| Crystal | Space group | Case | Method | Remark | Result | expt. |
|---|---|---|---|---|---|---|
| WMoSe2Te2 | P-6m2 | - | DFT (PBE) | - | hole eff. mass (directional harmonic avg.) 0.634 mₑ | - |
| GeSb2Se4 | I-4m2 | P = 0.5 GPa | PET-OMAD-S (machine-learned potential) | - | cell volume per atom 25.1 Å³/atom | - |
| hcp Y | - | +2.4% equibiaxial strain in (0001) | DFT (PBE) | - | near-Fermi-level density of states (DOS, window half-width ≈ 0.2 eV) 1.932 states/eV per atom; average band velocity magnitude at E_F 2.726 10⁵ m/s; E_strained − E_unstrained 9.303 meV atom⁻¹; avg. in-plane stress (+ = tension) 1.996 GPa | - |
| titanium niobium vanadium oxide Ti2NbVO8 | Pmmm | - | DFT (LDA) | - | cell volume per atom 10.3 Å³/atom | - |
| ruthenium cobalt silicide RuCoSi2 | P4/mmm | - | PET-OMat-S (machine-learned potential) | - | cell volume per atom 11.8 Å³/atom | - |
| cesium rubidium tin bromide CsRbSn2Br6 | P4/mmm | +1% equibiaxial strain in (100) | DFT (PBE) | doubtful | E_strained − E_unstrained 1.086 meV atom⁻¹ | - |
| intermetallic Hf6Co7Ga8Al8 | Fm-3m | - | DFT (PBE) | - | E_form -0.44 eV per atom | - |
| KSbO3 | Pnma | - | DFT (PBEsol) | - | density ρ 5.555 g/cm³; mean NN distance 2.128 Å; a-axis lattice constant 5.606 Å; b-axis lattice constant 7.933 Å; lattice parameter c 5.615 Å; minimum distance from K to any other atom 2.694 Å | - |
| TaNbP2 | Imm2 | +3% biaxial strain in the (001) plane | PET-OMAD-S (machine-learned potential) | - | cell volume per atom 16.0 Å³/atom | - |
| cadmium mercury sulfide CdHg5S6 | C2 | - | PET-OMat-S (machine-learned potential) | - | E_form -0.19 eV per atom | - |
| Be3Zn3S4Se2 | Cm | under uniaxial strain of +1% in the [001] direction, other dimensions fixed | GLLB-SC | - | hole eff. mass (directional harmonic avg.) 0.459 mₑ | - |
| GeSi3O8 | C2/m | - | HSE06@PBE | - | theoretical bandgap 5.94 eV | - |
| ThCr2Si2-type LaCo2P2 | - | - | DFT (PBE) | - | cell volume per atom 16.1 Å³/atom | - |
| tungsten chromium aluminum carbide WCr3Al2C2 | P3m1 | - | DFT (PBEsol) | - | E_form -0.17 eV per atom | - |
| yttrium indium nitride YInN2 | I41/amd | - | MACE-MPA-0+D3(BJ) (machine-learned potential) | - | cell volume per atom 13.6 Å³/atom | - |
| wurtzite InSb | - | +2.4% uniaxial deformation along [1-100] | DFT (PBE) | - | cell volume per atom 36.9 Å³/atom | unstrained InSb (F-43m): volume 33.98 Å³/atom (diffraction) |
| Ge7C | P3m1 | - | PET-MAD-S 1.6 (machine-learned potential) | without LO-TO splitting | highest phonon wavenumber at q = 0 (without LO–TO splitting) 622 cm-1 | - |
| intermetallic TiTaNi3Al3 | R3m | - | EAM (force field) | - | lowest zone-center optical phonon frequency (negative if imaginary) 45.98 cm-1 | - |
| barium titanium oxide BaTiO3 | Amm2 | +3% uniaxial deformation along [010] | DFT (PBEsol) | - | static k value 57.0 | unstrained BaTiO3 (orthorhombic perovskite, Amm2): static permittivity 800 (213 to 268 K, approximate, below 100 MHz) |
| Sc5In2N7 | I4/mmm | - | MACE-MPA-0 (machine-learned potential) | - | cell volume per atom 11.9 Å³/atom | - |
| zirconium tin selenide ZrSnSe4 | P-4m2 | - | PET-OMat-S (machine-learned potential) | - | C11 76.01 GPa; C12 79.96 GPa; C13 34.54 GPa; C33 60.62 GPa; C44 -15.36 GPa | - |
| hafnium zirconium titanium silicide HfZr2TiSi8 | Cm | +6.75% shear deformation between [001] and [010] | DFT (PBE) | - | mean NN distance 2.505 Å; shortest Zr nearest-neighbour distance 2.640 Å; longest Zr–neighbour distance in the first coordination sphere 3.030 Å | - |
| Cu4HfS4 | I-42m | - | PET-OMAD-S (machine-learned potential) | - | lowest zone-center optical phonon frequency (negative if imaginary) 66.69 cm-1 | - |
| strontium zirconium hafnium oxide Sr2ZrHfO6 | P4/mmm | P = 8 GPa | HSE06@PBE | - | theoretical E_g (direct) 5.716 eV | - |